Q: What does WC give for B2 RhGa (space group Pm-3m)?
A: The electronic density of states near the Fermi level (within about 0.2 eV) is 0.416 states/eV per atom and the mean carrier speed at the Fermi energy is 4.532 10⁵ m/s.

Task: estimate the mTASK result for Pb_Ga in tetragonal AlAs4Ga2In (space group #121) (substituted fraction x = 1/10).
Answer: calculated largest eigenvalue gap in the neighborhood of the Fermi level 1.049 eV and calculated occupied-unoccupied gap 0.000 eV

Task: estimate the HSE06 result for the tetragonal AuLi2Sn2 (001) surface (space group #141) (film thickness 19.6 Å).
Answer: vacuum work function 3.9 eV

Task: estimate the LDA result for the hexagonal Co2Cu3Zr3 (10-10) surface (space group #189) (film thickness 17.0 Å).
Answer: vacuum work function 4.0 eV

Q: What does rMS-RPBEl give for hexagonal InS2Sc (space group #194) (remark: doubtful: it includes the strain energy of another functional's geometry)?
A: The formation energy per atom is -1.3 eV/atom.

Task: estimate the HSE06 result for the trigonal Co4IrNi3 (11-20) surface (space group #156) (film thickness 5.1 Å) (remark: doubtful: it includes the strain energy of another functional's geometry).
Answer: surface energy per unit area 2.1 J m-2

Q: What does PBEsol give for the orthorhombic La3Sb2Sn (100) surface (space group #71) (film thickness 9.0 Å)?
A: The surface energy per unit area is 1.0 J m-2.

Task: estimate the OFR2 result for InGa2Te3 (space group C2/m).
Answer: CBM effective mass 0.25 m_e

Task: estimate the r2SCAN+SOC result for trigonal Al2C2Ti3V (space group #164).
Answer: electronic density of states near the Fermi level (within about 0.4 eV) 0.427 states/eV per atom

Q: What does N12 give for monoclinic Bi2Sb2Sc2Te9 (space group #8)?
A: The calculated band gap Eg is 0.6 eV.

Task: estimate the LDA result for the tetragonal Cr7V (100) surface (space group #139) (film thickness 4.0 Å).
Answer: vacuum work function 4.5 eV

Task: estimate the HSE06 result for a neutral Cu interstitial in BeY3CrS7 (space group P63) (24-atom cell) (remark: not the ground state; doubtful: the moment doesn't fit the electron count, so bands are partly filled on this k-mesh).
Answer: calculated largest eigenvalue gap in the neighborhood of the Fermi level 1.250 eV, calculated occupied-unoccupied gap 0.000 eV, total magnetic moment per cell 6 μB and maximum site-projected spin moment 2.974 μB

Q: What does HISS give for the hexagonal Al3Ca3NiSi2 (10-10) surface (space group #189) (film thickness 11.8 Å)?
A: The vacuum work function is 3.1 eV.

Q: What does optB88-vdW give for a neutral Sn-on-Pt antisite in TaSn2Pt2Se10 (space group P-3m1) (45-atom cell)?
A: The electronic density of states near the Fermi level (within about 0.4 eV) is 0.214 states/eV per atom.

Task: estimate the PBEsol result for orthorhombic OSr2Te (space group #63).
Answer: bulk modulus B 44 GPa

Task: estimate the PBEsol result for As substituting for Te (6-fold site) in Rb2SnTe5 (space group Fmmm) (1 in 20).
Answer: total magnetic moment per cell 1 μB and maximum site-projected spin moment 0.285 μB

Q: What does r2SCAN give for orthorhombic-I zirconium(IV) oxide (space group #61)?
A: The atomic volume is 11 Å³ per atom.
In experiments on ZrO2 (P21/c), the volume is 11.72 Å³/atom (diffraction).

Q: What does HSE06 give for monoclinic AlB2NSb2 (space group #8)?
A: The calculated band gap Eg is 0.0 eV.

Task: estimate the HSE06 result for the tetragonal Si2WZr2 (100) surface (space group #127) (film thickness 6.7 Å) (remark: doubtful: it includes the strain energy of another functional's geometry).
Answer: surface energy per unit area 2.8 J m-2

Q: What does r2SCAN give for the orthorhombic GeMnNi (001) surface (space group #62) (film thickness 10.5 Å)?
A: The net magnetic moment μ is 1.2 μ_B/atom.

Task: estimate the PBEsol result for the hexagonal AuInNi2 (10-10) surface (space group #183) (film thickness 10.2 Å).
Answer: electronic density of states near the Fermi level (within about 0.2 eV) 0.718 states/eV per atom

Q: What does r2SCAN give for rhombohedral Al6GeRh6Si2 (space group #148)?
A: The atomic volume is 15 Å³ per atom.

Q: What does SCAN+rVV10 give for a (001) film of protactinium(IV) chloride (~8 Å thick, outermost Cl replaced by I)?
A: The net magnetic moment μ is 0.2 μ_B/atom.

Task: estimate the MACE-MPA-0 (machine-learned potential) result for the tetragonal Co3NiPt4 (100) surface (space group #139) (film thickness 3.8 Å).
Answer: surface energy per unit area 2.0 J m-2

Q: What does MACE-MPA-0 (machine-learned potential) give for monoclinic HgSSeZn (space group #9)?
A: The G_Hill is 19.38 GPa, the aggregate Young's modulus Y (VRH) is 51.72 GPa, the ω_max(Γ) of the simulation cell is 268.6 1/cm, the ΔH_mix relative to Hg2SSe (I-42d) and Zn2SSe (I-42d) is 10.75 meV/atom, the Poisson's ratio νH in the Hill approximation is 0.334 and the longitudinal wave speed cL in a polycrystal is 3.533 km s⁻¹.

Task: estimate the rVV10 result for the rhombohedral Pt3Te8 (0001) surface (space group #148) (film thickness 7.2 Å).
Answer: vacuum work function 4.8 eV

Q: What does HISS give for the rhombohedral Au4Ga2In (10-11) surface (space group #166) (film thickness 7.3 Å)?
A: The vacuum work function is 4.6 eV.

Task: estimate the LDA result for neutral V_Ge in cubic CuGeRh2 (space group #225) (32-atom cell, chemical potentials of the pure elements) (remark: doubtful: it includes the strain energy of another functional's geometry).
Answer: E_f 4.2 eV

Task: estimate the r2SCAN+SOC result for the monoclinic Ba3Ge2Zn4 (010) surface (space group #12) (film thickness 6.6 Å).
Answer: vacuum work function 2.9 eV

Task: estimate the PBEsol result for the tetragonal AlLaPtSi2 (100) surface (space group #107) (film thickness 8.7 Å).
Answer: surface energy per unit area 1.2 J m-2

Task: estimate the r2SCAN result for the tetragonal Al2Co5Ti3 (110) surface (space group #123) (film thickness 6.2 Å) (remark: doubtful).
Answer: ⟨dNN⟩ 2.466 Å, slab thickness d between the centres of the outermost atoms 4.296 Å and smallest interatomic separation 2.390 Å

Task: estimate the LDA result for monoclinic S5SeSr6 (space group #12) (remark: doubtful: it includes the strain energy of another functional's geometry).
Answer: formation energy per atom -2.4 eV/atom